{"compound": "trigonal LiCuFBr", "space_group": "P3m1", "method": "optB88-vdW", "remark": "doubtful: it relaxed to a cell whose proportions differ from the given one's by over 8%", "lowest optical phonon at the zone centre (negative if imaginary) [cm⁻¹]": -148.6}
{"compound": "tetragonal NbAl2", "space_group": "I4/mmm", "method": "r²SCAN", "calculated band gap [eV]": 0.00}
{"compound": "cubic Ca6N2SbAs", "space_group": "Fm-3m", "system": "(110) biaxial strain, ε = -2.4%", "method": "GGA-PBE", "density [g/cm³]": 3.575, "mean distance to the nearest neighbour [Å]": 2.566, "shortest distance from As to its first shell of neighbours [Å]": 3.329, "longest distance from As to its first shell of neighbours [Å]": 3.447, "strain normal to the (110) plane [%]": 1.044}
{"compound": "tetragonal ordered CdS0.4Se0.2Te0.4", "space_group": "I-4m2", "system": "under uniaxial strain of -2.4% in the [001] direction", "method": "AM05", "energy relative to the unstrained cell [meV/atom]": 1.348, "uniaxial stress, positive in tension [GPa]": -0.547}
{"compound": "cubic ordered InP0.25As0.75", "space_group": "P-43m", "system": "under uniaxial strain of +0.8% in the [111] direction", "method": "r²SCAN", "lowest optical phonon at the zone centre (negative if imaginary) [cm⁻¹]": 56.19}
{"compound": "orthorhombic RuCoH3", "space_group": "Cmcm", "method": "MACE-MPA-0 (machine-learned potential)", "lowest optical phonon at the zone centre (negative if imaginary) [cm⁻¹]": -577.0}
{"compound": "PbSnO2", "system": "sheet, uniaxially strained in-plane by +0.5%, normal to a shortest lattice vector", "method": "DFT-LDA", "electron affinity [eV]": 2.49}
{"compound": "NbReS2Se2", "space_group": "P-6m2", "system": "+2% uniaxial strain along [1-100]", "method": "rev-vdW-DF2", "volume [Å³/atom]": 20.0}
{"compound": "LiH", "space_group": "Fm-3m", "system": "+2% uniaxial strain along [111]", "method": "GGA-PBE", "volume [Å³/atom]": 8.2, "measured": "unstrained LiH (Fm-3m): volume 8.45 Å³/atom (diffraction)"}
{"compound": "orthorhombic PtB (platinum monoboride)", "space_group": "Pnma", "system": "lattice parameters set to CoB values", "method": "r²SCAN", "density of states within about 0.2 eV of the Fermi level [states/eV per atom]": 0.200}
{"compound": "trigonal Cu4ScGa3O8", "space_group": "P-3m1", "method": "GGA-PBEsol", "energy of formation [eV/atom]": -1.64}
{"compound": "ordered PbS0.5Se0.5", "system": "sheet", "method": "r²SCAN", "remark": "doubtful", "mean electron mass [m_e]": 0.15}
{"compound": "ScTaSbP", "space_group": "P-6m2", "system": "-1.2% uniaxial strain along [0001]", "method": "GGA-PBEsol", "mean transverse strain [%]": 0.481}
{"compound": "tetragonal SiO2 (silica)", "space_group": "I4/mmm", "system": "(001)-plane biaxial strain: +1.5%, cell clamped out of plane", "method": "r²SCAN", "mean electron mass [m_e]": 0.60, "measured": "SiO2 (amorphous): electron mass 0.5 m_e (film, tunnelling effective mass, thermally grown thin oxide, Fowler-Nordheim tunnelling)"}
{"compound": "hexagonal W2CO", "space_group": "P-6m2", "system": "lattice parameters set to Nb2CO values", "method": "GGA-PBE", "mean distance to the nearest neighbour [Å]": 2.220, "mean distance from the W site to its 6 nearest neighbours [Å]": 2.270}
{"compound": "Sr3MgNb2O9", "space_group": "P-3m1", "method": "revPBE", "remark": "doubtful", "hole mass (harmonic mean over directions) [m_e]": 1.301}
{"compound": "tetragonal Ta2S5", "space_group": "I4/mmm", "method": "r²SCAN", "remark": "doubtful: it includes the strain energy of another functional's geometry", "energy of formation [eV/atom]": -0.62}
{"compound": "tetragonal tungsten trioxide", "space_group": "P4/ncc", "system": "(001)-plane biaxial strain: +3.6%, cell clamped out of plane", "method": "r²SCAN", "remark": "doubtful", "hole mass (harmonic mean over directions) [m_e]": 1.640, "energy relative to the unstrained cell [meV/atom]": 24.21}
{"compound": "B2 TiAu", "space_group": "Pm-3m", "method": "SCAN", "net moment [μB/atom]": 0.53}
{"compound": "cubic barium titanate", "space_group": "Pm-3m", "system": "-3.6% [110] uniaxial strain, lateral dimensions fixed", "method": "GGA-PBEsol", "hole mass (harmonic mean over directions) [m_e]": 0.564, "energy relative to the unstrained cell [meV/atom]": 18.64, "uniaxial stress, positive in tension [GPa]": -13.83}
{"compound": "rhombohedral ordered Mg0.5Cd0.5S", "space_group": "R-3m", "method": "r²SCAN", "energy of formation [eV/atom]": -1.18}
{"compound": "MgHg2S3", "space_group": "P3m1", "method": "HSE06@PBE", "calculated band gap [eV]": 1.19}
{"compound": "rhombohedral ordered Sn0.2Si0.8C", "space_group": "R3m", "system": "under 6 GPa", "method": "GGA-PBE", "change in volume [%]": -2.959}
{"compound": "hexagonal NaRu3Si2", "space_group": "P6/mmm", "method": "GGA-PBEsol", "energy of formation [eV/atom]": -0.02}